Lu5Ir2 (C2/c): calculated and measured properties

Volume
- calculated, r²SCAN+SOC: 24.02 Å³/atom
- calculated, DFT-PBEsol: 23.47 Å³/atom
- calculated, r²SCAN+rVV10: 23.77 Å³/atom
- calculated, MACE-MPA-0 (machine-learned potential): 24.58 Å³/atom
- calculated, DFT-r2SCAN: 24.13 Å³/atom
- calculated, PET-MAD-S 1.6 (machine-learned potential): 23.95 Å³/atom
- measured: 23.72 Å³/atom (diffraction)